Sc$_2$RuGa$_8$(112) slab (P4/mmm) / r²SCAN / specific surface energy: 1.21 J/m^2
In7GeIrO8 (F-43m) / r²SCAN / magnetization M: 0.00 μB/atom
Al$_2$Te$_2$Se(130) slab (Imm2) / r2SCAN+rVV10 / specific surface energy: 0.43 J/m^2
Sr$_2$Rh$_3$Sn (R$\bar{3}$m) / r²SCAN / average volume per atom: 20.6 Å³ per atom
ThRu3B2 (P6/mmm), (10-11) surface / r²SCAN / specific surface energy: 2.09 J/m^2
Sr16WSi7O32 (P1), (101) surface / r²SCAN / specific surface energy: 0.90 J/m^2
RhAl31Sb8As24 (R3m) / r2SCAN+rVV10 / average volume per atom: 24.2 Å³ per atom
Nb5As4 (I4/m) / r²SCAN / formation energy per atom: -0.71 eV per atom
ordered Hg$_{0.25}$Zn$_{0.75}$S (Pmn2$_1$), Au replacing Hg / r2SCAN, against HSE06's band edges / acceptor ionization energy: 0.97 eV / depth of the defect's deepest level from the nearer band edge: 0.97 eV
Ge$_2$P$_2$Se$_5$(0001) slab (P$\bar{3}$m1) / r2SCAN+rVV10 / specific surface energy: 0.17 J/m^2
Co$_3$Pt$_5$(221) slab (Cmmm) / r²SCAN / work function: 5.18 eV
InSbSe (Pm) / HSE / calculated bandgap: 1.20 eV
SrBi16Ni7O48 (C2/m) / r2SCAN+U / D$_{calc}$: 8.24 g/cm³ / energy relative to competing phases: 39 meV per atom / total density of states (TDOS) at E$_F$: 0.04 per eV per atom
Hg$_2$CdTe$_2$Se (Cmc2$_1$) / QSGW / QSGW direct band gap: 0.56 eV
Cu$_3$SbTe$_4$(102) slab (I$\bar{4}$2m) / r²SCAN / specific surface energy: 0.28 J/m^2
tetragonal AgInS$_2$ / the study of doping limits (r2SCAN+rVV10, against HSE06's band edges) / depth of the n-type pinning level below the bottom of the conduction band: -0.08 eV / p-type pinning energy relative to the VBM: 0.09 eV
Cs$_3$BP$_2$ (C2/c) / HSE06+D3 / average volume per atom: 34.5 Å³ per atom; vs experiment: volume = 36.78 Å³/atom (diffraction)
Sc2PdAl8 (P4/mmm) / DFT-LDA / bulk modulus B: 103 GPa
La2Al2Sn (P4/mbm), (201) surface / r²SCAN (remark: on (201), N next to La, H to Al and La) / r2SCAN activation energy for dissociation of adsorbed NH$_3$: 0.82 eV / transition-state (TS) energy for NH$_3$ splitting at the r2SCAN level: -0.057 eV / E$_{FS}$(NH$_3$ dissociation, adjacent fragments, r²SCAN): -1.55 eV
Mg4Au3In (R-3m), (11-20) surface / RPBE / DFT (RPBE) adsorption energy for H*: 0.284 eV / *CO adsorption energy ΔE from RPBE: -0.15 eV / relative adsorption energy E$_{ad}$(H) − E$_{ad}$(CO) at the RPBE level: 0.44 eV
In$_2$SnBr$_6$(110) slab (P$\bar{1}$) / r2SCAN+rVV10 / specific surface energy: 0.16 J/m^2
perovskite YGaO$_3$ (Pnma) / r2SCAN+rVV10 / magnetization M: 0.00 μB/atom
SrPdCu (Pnma) / r²SCAN / magnetization M: 0.00 μB/atom
MgB$_2$C$_2$ (Pnnm) / r2SCAN+rVV10 / formation energy per atom: -0.23 eV per atom